Computed values

Formula; Space group; System; Method; Calculated bandgap energy [eV]; lab value
Sn2Si3Ge3; Cm; -; DFT-HSE06; 0.38; -
Nowotny–Juza lithium zinc nitride; -; -; GW (G0W0 from PBE); 1.43; band gap = 1.98 eV (photoacoustic spectroscopy)
scandium antimonide; #194; at 2 GPa; HSEsol; 0.00; -
SnTaNbO6; #8; +1% biaxial strain in the (001) plane; DFT (LDA); 2.21; -
Ta2NbWCu2; #65; -; HSE12s; 0.00; -
Al4GeO8; C2/m; -1% uniaxial strain along [100]; DSH; 8.03; -
Ba; Im-3m; +1.5% biaxial strain in the (001) plane; DFT-HSE06; 0.00; unstrained Ba (bcc, Im-3m): band gap = 0 eV (a metal, no gap)
Au2Si; #225; -; optB88-vdW; 0.00; -
Y5ScWO12; #1; -; DFT-HSE06; 4.80; -
La2NiZn; #38; at 1.5 GPa; DFT-HSE06; 0.00; -
Li2YBiTe4; P2/m; -; BEEF-vdW; 1.36; -
Mg4SSe3; Pm-3m; +1.6% uniaxial strain along [110]; DFT (LDA); 1.64; -